First-principles data

## SnC [P3m1]
r2SCAN meta-GGA results
average DOS within approximately ±0.4 eV of the Fermi level: 0.076 states/eV per atom

## Pb3C2Ge [P3m1], B substituting for C (site 2 of 2), 12.5% B
PBE+D3 results
average DOS within approximately ±0.4 eV of the Fermi level: 0.195 states/eV per atom

## trigonal BaSi2 [P-3m1], (11-20) surface, 10.2 Å film
GGA-PBE results
mean distance to the closest neighbouring atom: 2.741 Å
separation of the film's two opposite outermost atomic planes: 8.819 Å
shortest interatomic contact: 2.373 Å

## Pt₄GeSi [Cmmm], indium-on-germanium substitution, substitution level 1/4
r2SCAN meta-GGA results
average DOS within approximately ±0.4 eV of the Fermi level: 0.275 states/eV per atom

## CsAgCl2 [Cmcm], (001) surface, 5.8 Å film
GGA-PBE results
surface energy σ: 0.1 J/m2

## ZrNi4As2 [P42/mnm], (001) surface, 9.3 Å film
DFT-LDA results
remark: doubtful: it includes the strain energy of another functional's geometry
surface energy σ: 2.1 J/m2

## LaY₂H₆F₃ [R3̄m]
GGA-PBEsol results
bulk elastic modulus: 68 GPa

## ScInO₃(112̄0) slab [R3c], slab thickness = 8.1 Å
r2SCAN meta-GGA results
CBM depth below vacuum: 4.2 eV

## WMoS₃Se [Cm]
HSE06@PBE results
computed bandgap: 1.4 eV

## RbSrCO3F, (11-20) film, about 8 Å thick, with S for the outermost O
GGA-PBEsol results
CBM depth below vacuum: 2.1 eV

## GaAlPSb(112̄0) slab [R3m], slab thickness = 4.1 Å
GGA-PBEsol results
computed smallest direct gap: 0.796 eV

## Sc₃Al₂N₅(010) slab [Immm], slab thickness = 4.4 Å
DFT-LDA results
E_vac − E_VBM: 4.2 eV

## InAl3As3Sb [Cm]
GGA-PBEsol results
hole effective mass (harmonic mean over directions): 0.155 mₑ
Hill-averaged shear modulus G_H: 32.78 GPa
Hill-averaged Young's modulus: 83.61 GPa
maximum phonon frequency at Γ (simulation cell): 356.4 cm^-1
isotropic Poisson ratio (VRH): 0.276
H_V (empirical estimate): 4.949 GPa

## β-GaSe, atomically thin sheet, N = 3 layers
PBE+D3(BJ) results
energy of cleavage: 0.3 J/m2

## NbRu3Al2 [Cmmm]
PET-OMat-S (machine-learned potential) results
lowest optical-branch frequency at the BZ center (negative for an imaginary mode): 132.2 cm^-1

## MgZn₃O₄ [Amm2], neutral antisite zinc on the magnesium sublattice, calculated in a cell of 32 atoms
r2SCAN meta-GGA results
computed widest DOS gap near the Fermi level E_F: 1.554 eV
computed E_LUMO − E_HOMO: 1.554 eV
lab value: MgZn3O4 (alloy, P63mc): band gap = 3.83 eV (film, optical absorption)